First-principles data

| Crystal | Space group | System | experiment | Functional | Remark | Result |
|---|---|---|---|---|---|---|
| La6O12Te | #148 | - | - | G₀W₀@r2SCAN | - | calculated electronic energy gap E_g in the G0W0 approximation 5.18 eV |
| Bi3InO16Ta4 | #3 | - | - | HSE06 | - | calculated E_g 4.1 eV |
| GaHS2 | #33 | - | - | r2SCAN+rVV10 | - | density 2.99 g/cm³; formation energy ΔE_cp relative to the most competing phases 11 meV atom⁻¹; crystal binding energy relative to isolated atoms 3.43 eV per atom |
| GeN4SnZn2 | #7 | - | - | the study of doping limits (r2SCAN+rVV10, against HSE06's band edges) | - | p-type doping limit relative to the valence band maximum 0.91 eV; upper limit of the Fermi level under n-type doping, measured down from the CBM -0.27 eV |
| MoO6Y2 | #15 | - | - | evGW0 | - | calculated E_g 4.5 eV |
| BeGa2S4 | #121 | - | - | HSE06 | - | calculated E_g 3.4 eV |
| STi3 | #63 | - | - | r2SCAN | - | volume per atom 15 A^3/atom |
| Cu4Hf3Si2 | #189 | (20-21) face | - | r2SCAN | - | work function 4.2 eV |
| CdHg3S4 | #121 | - | - | the study of doping limits (r2SCAN, against HSE06's band edges) | - | upper limit of the Fermi level under n-type doping, measured down from the CBM -0.86 eV; p-type doping limit relative to the valence band maximum 0.28 eV; larger of the n-type and p-type doping limits 0.28 eV |
| B2O4Pd | #122 | - | - | a search for hops corrected in HSE06 (with a learned potential, which alone relaxed some or all structures) | here with no correction for the supercell's size | O vacancy migration barrier along the lowest-energy path (HSE06) 1.69 eV |
| HgCd2S3 | Cc | Cu on Cd's site | - | the study of a defect (r2SCAN+rVV10, along one configuration coordinate) | - | defect emission linewidth (FWHM) at room temperature 0.24 eV; defect electron-phonon coupling strength (Huang-Rhys S) 8.7 |
| Mg3P2 | Ia-3 | - | volume = 21.65 Å³/atom (diffraction) | r2SCAN+rVV10 | - | volume per atom 22 A^3/atom |
| Cr8Ru | I4/mmm | - | - | PBEsol | - | ⟨γ⟩_Wulff 3.47 J/m^2; Wulff shape flatness 1; crystal elongation from the Wulff construction 1.05; Wadell sphericity of the Wulff polyhedron 0.95; formation energy of a 5 nm nanoparticle 0.367 eV per atom |
| BaGa4Pd6 | #187 | (21-31) face | - | r2SCAN | - | surface energy γ 1.1 J/m^2 |
| CsCl-type uranium monoantimonide | - | (321) face | - | r2SCAN | - | surface energy γ 0.7 J/m^2 |
| LiMgPdSn-type AlCoFeTi | - | (110) face | - | HSE06, as a correction to r2SCAN+rVV10 | - | ionization potential from the HSE06 hybrid functional 4.83 eV; EA (HSE06) 3.38 eV |
| Li2O9Ti4 | #165 | (10-14) face | - | r2SCAN | may be polar | surface energy γ 1.2 J/m^2 |
| BiNb8Rh23 | #123 | - | - | r2SCAN | - | enthalpy of formation -0.5 eV per atom |
| O16S16SnZn31 | #5 | - | - | r2SCANh | - | calculated band-gap energy (incl. SOC) 1.50 eV; density 4.91 g/cm³; formation energy ΔE_cp relative to the most competing phases 94 meV atom⁻¹ |
| Ca3MgTe4 | #123 | - | - | a fit to the RPA's screening (on r2SCAN's bands) | - | inverse range of the dielectric screening 1.18 Å⁻¹ |
| Ba4O6Zr | #167 | - | - | an optimally tuned hybrid with spin-orbit coupling | - | calculated E_g 5.2 eV |
| Pd7Ag2 | P-31m | (0001) surface | - | RPBE | - | surface energy γ 0.9 J/m^2 |
| SnTe4U | #36 | - | - | r2SCAN+rVV10 | - | enthalpy of formation -0.6 eV per atom |
| Bi7Ge8TaTe20 | #8 | - | - | r2SCAN+rVV10 | - | volume per atom 31 A^3/atom |